DFT results

compound & space group & system & method & remark & highest optical phonon frequency at Γ [cm⁻¹] & experiment \\
\hline
orthorhombic SnGe (tin germanide) & Fmmm & +2.25% shear strain between [010] and [100] & PBE & without LO-TO splitting & 192 & - \\
tetragonal Sr2CaTi2O7 (strontium calcium titanium oxide) & I4mm & - & rigid-ion Morse (force field) & without LO-TO splitting & 709 & - \\
tetragonal YGaAl2N4 (yttrium gallium aluminum nitride) & P-42m & - & SevenNet-l3i5 (machine-learned potential) & without LO-TO splitting & 696 & - \\
hexagonal WS2 (tungsten sulfide) & P6_3/mmc & +1.5% uniaxial strain along [1-100] & PBE+D3(BJ) & without LO-TO splitting & 436 & unstrained WS2 (P63/mmc): highest zone-centre phonon = 438.3 cm⁻¹ (powder, 300 K, infrared reflectance) \\